Computed values

HSE06 gives BeTe2Zn [I-42d] a theoretical band gap E_g of 2.78 eV.

PBEsol gives Y4MgAg3 [Im-3m] a net spin moment of 0.00 Bohr magnetons per atom.

r²SCAN predicts that DyCdGa [P63mc] has a formation energy from the elements of -0.59 eV atom⁻¹.

PBEsol gives the (100) Ca5RhSm2 surface [C2/m] a specific surface energy of 0.45 J m-2.

r²SCAN gives BaCaGa4 [P6/mmm] (spin-orbit: if heavy) a logarithmic moment ω_log of the Eliashberg spectral function at the r2SCAN level, after any spin-orbit correction of 11.6 meV, a r2SCAN London penetration depth λ_L in the clean limit, including any SOC correction of 72 nm, a clean-limit coherence length (r2SCAN, with any SOC correction) of 811 nm and an electron–phonon coupling constant times mean square phonon energy (r2SCAN, including any spin–orbit correction) of 103 meV².

r²SCAN gives B15CaH2Nd2 [I4/mmm] a K_0 of 131 GPa.

r²SCAN gives Li5O5Sb [C2/m] an interband spacing to the next-higher band at the electron band edge of 2.21 eV, a smallest separation ΔE_min to the next band for near-edge hole states of 0.01 eV, a hole effective mass in the lightest direction of 0.88 m_e, an effective hole mass m_h* along the direction of largest mass of 4.34 m_e, a magnitude of the exchange splitting of the valence band edge of 0.00 eV and an energy separation between the highest and second-highest valence bands at the VBM k-point of 0.84 eV.

r²SCAN predicts that Ba3Hf2O7 [I4/mmm] has a static dielectric constant of 30.1.

r²SCAN gives EuS6Ta2W [Amm2] a cell volume per atom of 20.9 Å3/atom.

the Bethe-Salpeter equation (on r²SCAN's bands) predicts that CdGa2SiN4 [R-3] (gap: HSE06) has a Bethe-Salpeter binding energy E_b of the first singlet exciton of 0.370 eV, an E(first bright exciton) − E(S_1) of 338 meV and an energy of the first non-dark singlet exciton relative to the lowest singlet of 58 meV.

r²SCAN+U predicts that double perovskite strontium copper tellurate has a K_0 of 134 GPa.

HSE06+D3 gives Zn2AsI [I-42d] a theoretical band gap E_g of 2.33 eV.

r²SCAN predicts that NP6Y8 [Fm-3m] has a maximum local moment m_max of 0.04 Bohr magnetons, a μ_0M of 0.04 T and a Fermi-level spin polarization magnitude of 20 %.

r²SCAN predicts that the (010) surface of CaB2C14 [Imm2] (remark: may be polar) has a specific surface energy of 0.58 J m-2.

HSE06 predicts that In2SbP [I-42d] has a net spin moment of 0.00 Bohr magnetons per atom.

r²SCAN gives the (10-12) BCu2LaS4 surface [P3_121] a specific surface energy of 0.69 J m-2.

r²SCAN gives Bi2CaMg2 [P-3m1] a formation energy from the elements of -0.70 eV atom⁻¹.

r²SCAN, from the optical spectrum predicts that LiBi2 [Pnnm] has an intraband plasma frequency of 5.33 eV.

r²SCAN gives Ba2FHfO4Rb [I4/mcm] a net spin moment of 0.00 Bohr magnetons per atom.

strained cells' stresses (r²SCAN) gives ZnTeO4 [P2/c] a longitudinal modulus used as AMSET input of 237 GPa.

r²SCAN gives AsPd5Tl [P4/mmm] a formation energy from the elements of -0.38 eV atom⁻¹.

HSE06 gives Ba3CeTe7 [Imm2] a theoretical band gap E_g of 0.84 eV.

r²SCAN+rVV10 gives PbS4Sr3 [Pm-3m] a theoretical density of 4.61 g cm⁻³, an energy relative to competing phases of -2 meV per atom and a crystal binding energy relative to isolated atoms of 4.70 eV atom⁻¹.

Experiment gives Cs2LiO4V (Cmc21) a volume of 19.02 Å³/atom (diffraction). r²SCAN predicts that Cs2LiO4V [Cmc2_1] has a cell volume per atom of 18.9 Å3/atom.

r²SCAN gives BaCaMgN4W [P2_1/m] a formation energy from the elements of -1.14 eV atom⁻¹.

r²SCAN gives the (041) surface of CaPb5 [Cmmm] a work function φ of 3.71 eV.

r²SCAN, for the best-conducting or the mean polarisation gives Mg4N3O3Ti2 [P-3m1] an interband onset energy (interband ε₂ = 1, best-conducting or average polarisation) of 0.89 eV.

HSE06 with spin-orbit coupling where it matters, averaged at 300 K, over all directions predicts that CdI6Sn2 [R-3] (carriers: holes) has an avg. m_h* at the HSE06 level of 1.25 m_e.

r²SCAN predicts that AlGaNa4O10Ta2 [Pmc2_1] has a theoretical density of 5.40 g cm⁻³, an energy relative to competing phases of 23 meV per atom and a crystal binding energy relative to isolated atoms of 5.73 eV atom⁻¹.

HSE06 gives La2Al3Th2Si3O5 [R-3m] a theoretical band gap E_g of 0.00 eV.

r²SCAN+rVV10 gives CuBTe2 [I-42d] a net spin moment of 0.00 Bohr magnetons per atom.

LDA against the same mixture relaxed again gives Ge3Lu2O9 [P2_13] (compare: mixture) a formation energy with respect to competing phases (LDA) of 146 meV per atom.